Calculations on a two-dimensional crystal of AlBSb<sub>2</sub> with PBE+D3(BJ) yield an electron affinity χ of 4.1 eV. In experiments on LuAgO2 (R-3m), a = 3.409, c = 18.588 Å (powder XRD). Calculations on delafossite LuAgO<sub>2</sub> (R-3m) with PBEsol yield a unit-cell edge length a of 3.397 Å, a c of 18.50 Å, a density of 8.482 g/cm3 and a mean nearest-neighbour (NN) spacing of 2.086 Å.